Calculated properties

DD-r2SCANH run on CoBC4N4 (space group C2/c, No. 15) finished: minimum direct energy gap less the fundamental gap with the dielectric-dependent hybrid DD-r²SCANH = 0.01 eV
r2SCAN+rVV10 run on tantalum dioxide chloride (space group Cmcm, No. 63) finished: volume per atom = 15.8 Å³/atom
r2SCAN+U run on β-RbCrCl3 finished: magnetization M = 0.00 μB/atom
r2SCAN+rVV10 run on PtIrSbTe2 (space group Pna2_1, No. 33) finished: volume per atom = 22.6 Å³/atom
PBE run on V3GaB5 (space group P-6m2, No. 187) finished: D_calc = 5.48 g/cm^3, ΔE vs. competing phases = 19 meV per atom, E_coh = 6.23 eV atom⁻¹, electronic density of states at the Fermi level N(E_F) = 0.44 per eV per atom
r2SCAN run on ZnGaP2N5 (space group Cc, No. 9) finished: magnetization M = 0.00 μB/atom
r2SCAN+U+rVV10 run on Mn3Cr2I12 (space group R-3, No. 148) finished: D_calc = 5.33 g/cm^3, ΔE vs. competing phases = 124 meV per atom
r2SCAN+rVV10 run on Mn2PtBe2 (space group I4/mmm, No. 139) finished: magnetization M = 0.00 μB/atom
HSE06 run on Tl4Pb3Te2Se3 (space group R-3m, No. 166) finished: computed minimum direct band gap = 0.81 eV
r2SCAN run on Rb2Au3 (space group Immm, No. 71) finished: volume per atom = 29.2 Å³/atom; vs experiment: volume 28.51 Å³/atom (diffraction)
HSE06 run on RbNaTe (space group P4/nmm, No. 129) finished: computed energy gap = 2.82 eV
r2SCAN run on Ti3BC (space group R-3m, No. 166) finished: D_calc = 4.48 g/cm^3, ΔE vs. competing phases = 51 meV per atom, E_coh = 6.33 eV atom⁻¹, electronic density of states at the Fermi level N(E_F) = 0.60 per eV per atom
r2SCAN run on ScTa4N5 (space group P6_3/mmc, No. 194) finished: D_calc = 12.97 g/cm^3, ΔE vs. competing phases = 23 meV per atom, E_coh = 7.52 eV atom⁻¹, electronic density of states at the Fermi level N(E_F) = 0.02 per eV per atom
HSE06 run on dilithium hexafluorozirconate (space group Fddd, No. 70) finished: computed minimum direct band gap = 9.27 eV
r2SCAN run on Hf2Co9Si8 (space group P6/mmm, No. 191) finished: formation energy from the elements = -0.51 eV atom⁻¹
PBE run on KIr2B2 (space group I4/mmm, No. 139) finished: D_calc = 7.91 g/cm^3, ΔE vs. competing phases = -84 meV per atom, E_coh = 5.86 eV atom⁻¹, electronic density of states at the Fermi level N(E_F) = 0.24 per eV per atom
PBE run on Ca2MnGe2 (space group Cmcm, No. 63) finished: formation energy from the elements = -0.49 eV atom⁻¹
r2SCAN run on BeH(NH2) (space group I2_12_12_1, No. 24) finished: D_calc = 1.18 g/cm^3, E_coh = 3.59 eV atom⁻¹
r2SCAN+rVV10 run on KIBr2 (space group Pnma, No. 62) finished: D_calc = 3.98 g/cm^3, ΔE vs. competing phases = -28 meV per atom, E_coh = 2.39 eV atom⁻¹
r2SCAN+rVV10 run on lanthanum vanadium trioxide (space group Pnma, No. 62) finished: largest local moment = 1.44 μ_B, magnetization = 0.00 T, energy of the lowest non-ferromagnetic order relative to the ferromagnetic state = -42 meV per magnetic atom; vs experiment: ordered moment 1.3 μB (distorted perovskite, for V, neutron scattering)
r2SCAN+rVV10 run on SrPbI4 (space group Imma, No. 74) finished: D_calc = 4.93 g/cm^3, ΔE vs. competing phases = 14 meV per atom, E_coh = 3.13 eV atom⁻¹
HSE06 run on Tl2BaTe2 (space group R-3m, No. 166) finished: computed minimum direct band gap = 2.22 eV
r2SCAN+rVV10 run on NaBeAs (space group P4/nmm, No. 129) finished: magnetization M = 0.00 μB/atom
r2SCAN run on LiMo3Te3 (space group P6_3/m, No. 176) finished: computed energy gap = 0.00 eV
r2SCAN run on YBO3 (space group Pnma) finished: computed energy gap = 5.34 eV
HSE06 run on KZn4Sb3 (space group P4/mmm, No. 123) finished: computed energy gap = 0.00 eV
a study of an altermagnet's splitting in HSE06 (with r2SCAN's k-mesh correction) run on iron(III) oxyfluoride (space group I4_1md, No. 109) (remark: from a coarse k-mesh) finished: mean AM spin splitting at the HSE06 level = 0.104 eV
HSE06 run on LiPt2Se3 (space group P-3m1, No. 164) finished: computed energy gap = 1.16 eV
r2SCAN run on CsAlTiO4 (space group F-43m) finished: D_calc = 3.27 g/cm^3, ΔE vs. competing phases = 6 meV per atom, E_coh = 5.97 eV atom⁻¹
r2SCAN+rVV10 run on Ag2HgGeTe4 (space group I-4, No. 82) finished: magnetization M = 0.00 μB/atom
r2SCAN run on CrS (space group P42/mmc) finished: formation energy from the elements = -0.79 eV atom⁻¹; vs experiment: CrS (monoclinic, C2/c): formation enthalpy -155.6 kJ/mol (298 K)
r2SCAN run on Cr3CN (space group Cmcm, No. 63) finished: D_calc = 6.24 g/cm^3, ΔE vs. competing phases = 131 meV per atom, E_coh = 4.79 eV atom⁻¹, electronic density of states at the Fermi level N(E_F) = 0.30 per eV per atom